Simulation summary

Within GGA-PBE, YAu2 in P6/mmm is found to have an atomic volume of 22 Å^3/atom.

Within HSE, K3CuAg2P2 in C2/m is found to have an atomic volume of 26 Å^3/atom.

Within r2SCAN+D4, monoclinic (CH3OF)(HCl) in P21, monoclinic is found to have an atomic volume of 11 Å^3/atom.

tetragonal Tl2Si2S5 in I-4, tetragonal was studied in r²SCAN, where its atomic volume equals 31 Å^3/atom.

Within r2SCAN+rVV10, cubic TlPdZrLi in F-43m, cubic is found to have an atomic volume of 17 Å^3/atom.

Within r²SCAN, La2Ni14Si3 in R-3m is found to have an atomic volume of 13 Å^3/atom.

Within GGA-PBE, tetragonal CrLi2Sb in I4/mmm, tetragonal is found to have an atomic volume of 18 Å^3/atom.

Within GGA-PBE, monoclinic LaCaSbBr2 in P21/m, monoclinic is found to have an atomic volume of 37 Å^3/atom.

Within r²SCAN, cubic ZnLu3N in Pm-3m, cubic is found to have an atomic volume of 20 Å^3/atom.

Within r²SCAN, triclinic Pt12Gd2B5 in P1, triclinic is found to have an atomic volume of 15 Å^3/atom.

Within GGA-PBE, Cs2Fe2O3Cl2 in R32 is found to have an atomic volume of 29 Å^3/atom.

tetragonal Rh4La2P3 in I-4m2, tetragonal was studied in r²SCAN, where its atomic volume equals 18 Å^3/atom.

In experiments on FeF3 (R-3c), the volume is 12.98 Å³/atom (diffraction). Within r2SCAN+U, orthorhombic FeF3 in Pmmm, orthorhombic is found to have an atomic volume of 15 Å^3/atom.

Within r²SCAN, rhombohedral CuPF6 in R-3, rhombohedral is found to have an atomic volume of 12 Å^3/atom.

tetragonal Al3CuLa in I4mm, tetragonal was studied in r²SCAN, where its atomic volume equals 20 Å^3/atom.

In the lab, In2Te3 (F-43m) shows a volume of 35.18 Å³/atom (diffraction). Within r2SCAN+rVV10, Bi2Te3-type In2Te3 is found to have an atomic volume of 31 Å^3/atom.

orthorhombic CuNaF3 in Pbam, orthorhombic was studied in r²SCAN, where its atomic volume equals 12 Å^3/atom.

In experiments on MnLiBO3 (P-6), the volume is 10.11 Å³/atom (diffraction). hexagonal MnLiBO3 in P-6, hexagonal was studied in GGA-PBE, where its atomic volume equals 10 Å^3/atom.

Si2H4Cl3 in P1 was studied in PBE+D3, where its atomic volume equals 19 Å^3/atom.

Within r2SCAN+rVV10, tetragonal TaSiTe in P4/nmm, tetragonal is found to have an atomic volume of 21 Å^3/atom.

Within r²SCAN, trigonal ReScRb2O6 in P-31c, trigonal is found to have an atomic volume of 16 Å^3/atom.

Within r²SCAN, tetragonal Mn2LiKAs2 in P4/nmm, tetragonal is found to have an atomic volume of 21 Å^3/atom.

Within r2SCAN+rVV10, tetragonal BeOs2Mg4 in I4/mmm, tetragonal is found to have an atomic volume of 18 Å^3/atom.

triclinic Na2IrO6H6 in P-1, triclinic was studied in r2SCAN+rVV10, where its atomic volume equals 9 Å^3/atom.

When CoBa2O4 (P21/c) is measured, the volume is 16.64 Å³/atom (293 K, diffraction). monoclinic CoBa2O4 in C2/m, monoclinic was studied in r2SCAN+U, where its atomic volume equals 17 Å^3/atom.

Within HSE06+D3, orthorhombic WIBr2 in Amm2, orthorhombic is found to have an atomic volume of 29 Å^3/atom.

orthorhombic PbAgSF in Cmme, orthorhombic was studied in r2SCAN+rVV10, where its atomic volume equals 19 Å^3/atom.

cubic Cs2GeBr6 in Fm-3m, cubic was studied in HSEsol, where its atomic volume equals 34 Å^3/atom.

rhombohedral Nb2PSe2 in R-3m, rhombohedral was studied in GGA-PBE, where its atomic volume equals 22 Å^3/atom.

hexagonal EuLaRbF6 in P-6, hexagonal was studied in r²SCAN, where its atomic volume equals 16 Å^3/atom.

Within r²SCAN, Gd4NH4 in P-3m1 is found to have an atomic volume of 16 Å^3/atom.

hexagonal PdMgSc in P-62m, hexagonal was studied in GGA-PBE, where its atomic volume equals 20 Å^3/atom.